According to r2SCAN meta-GGA, Nb₃HfO₈ (Cmmm) has an a of 6.829 angstrom, a b of 6.963 angstrom, a lattice constant c of 6.083 angstrom, a mass per unit volume of 6.718 g/cm^3 and an average nearest-neighbor distance ⟨dNN⟩ of 2.032 angstrom.
According to r2SCAN meta-GGA, chalcopyrite AgInS₂ (I4̄2d) ((110) in-plane biaxial strain of -1%) has an a of 5.900 angstrom, a lattice constant c of 11.22 angstrom, a mass per unit volume of 4.881 g/cm^3, an average nearest-neighbor distance ⟨dNN⟩ of 2.493 angstrom, a distance from silver to the closest atom in its first coordination shell of 2.553 angstrom and a longest Ag–neighbour distance in the first coordination sphere of 2.555 angstrom. In the lab, unstrained AgInS2 (I-42d) shows a = 5.829 Å. In the lab, unstrained AgInS2 (chalcopyrite, I-42d) shows a density of 4.97 g/cm³.
According to PBE+D3(BJ), CuBiSCl₂ (Cmcm) (+1% strain applied along the [100] axis) has an a of 4.054 angstrom, a b of 12.47 angstrom, a lattice constant c of 8.445 angstrom, a mass per unit volume of 5.842 g/cm^3, an average nearest-neighbor distance ⟨dNN⟩ of 2.553 angstrom and a distance from bismuth to the closest atom in its first coordination shell of 2.707 angstrom. Measurements on CuBiSCl2 (Cmcm) find a = 3.969, b = 12.786, c = 8.597 Å (X-ray diffraction on powder and single crystals, on the paper's own axes).
According to DFT (PBE), TbNiSn (Pnma) has an a of 7.182 angstrom, a b of 4.476 angstrom and a lattice constant c of 7.674 angstrom. In the lab, it shows a = 7.149, b = 4.459, c = 7.664 Å (single crystal, single-crystal XRD, on the paper's own axes).